Computed values

crystal & symmetry & case & theory & remark & result & expt. \\
\hline
ScCrO3 & R3c & spins ferromagnetic & DFT-r2SCAN & - & largest local magnetic moment (spin contribution) 2.464 μ_B & ScCrO3 (Pnma): ordered moment = 2.7 μB (for Cr, 1.5 K, neutron powder diffraction) \\
AlGa₃P₂As₂ & Cm, no. 8 & +1.5% uniaxial strain along [001], other dimensions held & DFT-PBE & doubtful & ε_∞ (isotropic average) 11.54; long-wavelength index of refraction (isotropic average) 3.397 & - \\
SnZnGe₂O₄ & I4mm, no. 107 & - & DFT-r2SCAN & doubtful: it includes the strain energy of another functional's geometry & formation energy from the elements -1.3 eV per atom & - \\
rock-salt InN & Fm-3m & - & DFT (LDA) & - & shear modulus (VRH average) 111.2 GPa; aggregate Young's modulus Y (VRH) 280.2 GPa; elastic stiffness constant C11 310.8 GPa; elastic stiffness constant C12 136.5 GPa; elastic stiffness constant C44 130.9 GPa & - \\
Ni₃Co₃FeGe & P4mm, no. 99 & -1.2% uniaxial strain along [100] & DFT-PBEsol & - & net magnetic moment μ 0.9 Bohr magnetons per atom & - \\
Bi₂Pd₂Ba & P4/mmm, no. 123 & - & PET-OMat-S (machine-learned potential) & - & shear modulus (VRH average) 15.62 GPa; aggregate Young's modulus Y (VRH) 42.28 GPa; elastic stiffness constant C11 81.61 GPa; elastic stiffness constant C12 21.82 GPa; elastic stiffness constant C13 43.01 GPa; elastic stiffness constant C33 54.79 GPa & - \\
In₂Ag₃Au₃ & Pmm2, no. 25 & - & DFT-PBEsol & - & calculated density 13.08 g/cc; average nearest-neighbour interatomic distance 2.861 Å; cell length a 3.014 Å; b-axis length 9.245 Å; c-axis lattice parameter 5.213 Å; average In-site bond length (12 nearest neighbors) 2.971 Å & - \\
Ge₂SiN₄ & Imma, no. 74 & +5.4% shear strain between [001] and [100] & DFT-r2SCAN & - & theoretical VBM–CBM gap 2.6 eV & - \\
Sn₂AgAu & P3m1, no. 156 & on the lattice of AuCuSn2 & SCAN & - & electronic density of states near the Fermi level (within about 0.4 eV) 0.297 states/eV per atom & - \\
V₃Ti₅Li₄O₁₆ & Cm, no. 8 & - & DFT-r2SCAN & - & net magnetic moment μ 0.2 Bohr magnetons per atom & - \\
cubic CeO₂ & - & +4.5% uniaxial strain along [111] & PET-OMat-S (machine-learned potential) & - & V/N 14 Å³ per atom & unstrained CeO2 (Fm-3m): volume = 13.19 Å³/atom (295 K, diffraction) \\
ZrSiO4 & P63mc & - & HSE06@PBE & - & theoretical VBM–CBM gap 6.5 eV & ZrSiO4 (amorphous): band gap = 6.0 eV \\
TaNbC2 & Cm & - & DFT-PBE & - & formation energy from the elements -0.2 eV per atom & - \\
MoW₃GeSi₇ & Pmm2, no. 25 & +0.75% shear strain between [001] and [010] & DFT-r2SCAN & - & average nearest-neighbour interatomic distance 2.586 Å; minimum distance from W to its nearest neighbors 2.592 Å; longest W–X distance (X = first-shell neighbor) 2.680 Å & - \\
LaYAl2O6 & P4/mmm & at 20 GPa & DFT-PBEsol & - & cell length a 3.628 Å; c-axis lattice parameter 7.249 Å; calculated density 6.575 g/cc; average nearest-neighbour interatomic distance 1.954 Å; minimum distance from La to its nearest neighbors 2.565 Å; longest La–X distance (X = first-shell neighbor) 2.601 Å & - \\
IrCo3Si4 & R3 & +2% uniaxial strain along [0001], other dimensions held & SevenNet-0 (machine-learned potential) & - & strain-induced change in total energy 4.448 meV/atom; axial stress under uniaxial loading (tensile positive) 5.864 GPa & - \\
Ti₂LaNaO₆ & P4/mmm, no. 123 & +1.2% uniaxial strain along [010] & DFT-PBE & - & theoretical lowest direct band-gap energy E_dir 2.103 eV & - \\
AlB₂As₃ & P6̄m2, no. 187 & at 6 GPa & PBE+D3(BJ) & - & electronic density of states near the Fermi level (within about 0.4 eV) 0.261 states/eV per atom & - \\
VBaSb₂ & I4/mmm, no. 139 & - & PET-OMat-S (machine-learned potential) & - & formation energy from the elements -0.4 eV per atom & - \\
TaCrN₂ & R3̄m, no. 166 & - & DFT-r2SCAN & - & electronic density of states near the Fermi level (within about 0.2 eV) 0.487 states/eV per atom; mean Fermi velocity ⟨v_F⟩ 4.961 10⁵ m/s; near-E_F spin polarization 17.64 %; largest local magnetic moment (spin contribution) 2.045 μ_B & - \\
CaF₂ & Fm3̄m, no. 225 & -0.5% biaxial strain in the (001) plane & DFT-PBEsol & doubtful & hole conductivity effective mass (directional harmonic mean) 1.940 m₀ & - \\
Nb₂O₅ & Pmmn, no. 59 & - & SevenNet-l3i5+D3(BJ) (machine-learned potential) & - & V/N 14 Å³ per atom & Nb2O5 (C2/c): volume = 11.91 Å³/atom (diffraction) \\
FePI & Pmn2₁, no. 31 & -1% uniaxial strain along [010] & revPBE & - & lowest optical-branch frequency at the BZ center (negative for an imaginary mode) 99.57 cm^-1 & - \\
CoSc₃C₄ & Immm, no. 71 & -1% uniaxial strain along [100] & DFT-r2SCAN & - & longest Sc–X distance (X = first-shell neighbor) 2.370 Å; mean strain normal to the load axis 0.246 % & - \\